Computed values

Compound; Space group; Case; Theory; Remark; Magnetic moment [μB per atom]; lab value
triclinic CuMn₂As₂O₈; No. 2; -; hybrid DFT (HSE06); -; 0.85; -
L21 MnCo₂Sn; -; [110], [001] shear strain component = +3.38%; r2SCAN+rVV10; -; 1.30; unstrained MnCo2Sn (Fm-3m): saturation moment per atom 1.24 μB (low temperature compared to Tc, SQUID magnetometry)
monoclinic Fe₃Ni₂; No. 12; -; optB86b-vdW; -; 1.72; Fe0.6Ni0.4 (alloy, Fm-3m): saturation moment per atom 1.8 μB (experimental value quoted from Swartzendruber et al.)
tetragonal Mn₄Al₃Si; No. 123; -; DFT-PBEsol; -; 0.76; -
cubic CoV; No. 221; -; hybrid DFT (HSE06); -; 1.01; -
cubic Mn₂CoGa; No. 216; +3.6% (001) biaxial strain, out-of-plane dimension fixed; DFT (LDA); doubtful; 0.51; Mn2CoGa (F-43m): net moment 0.512 μB/atom (at 2 K, by magnetometry, on a single crystal)
hexagonal iron germanide; No. 191; biaxial ε∥ = +3%, (10-10) plane; hybrid DFT (HSE06); -; 1.37; unstrained FeGe (B20, P213): saturation moment per atom 0.5 μB (bulk, field-saturated helimagnet)
Heusler MnRh₂Sn; No. 225; -; DFT (r2SCAN); -; 1.26; saturation moment per atom 0.775 μB (L2_1)
trigonal Ta₂Ti₃C₂N₃; No. 156; -; hybrid DFT (HSE06); -; 0.19; -
MnPb2; I4/mcm; on the lattice of MnSn2; hybrid DFT (HSE06); -; 1.34; -
HfFe4Pd; F-43m; +6.75% shear strain between [110] and [001]; DFT (LDA); -; 1.31; -
tetragonal TiCrIr₆; No. 123; -; WC; -; 0.08; -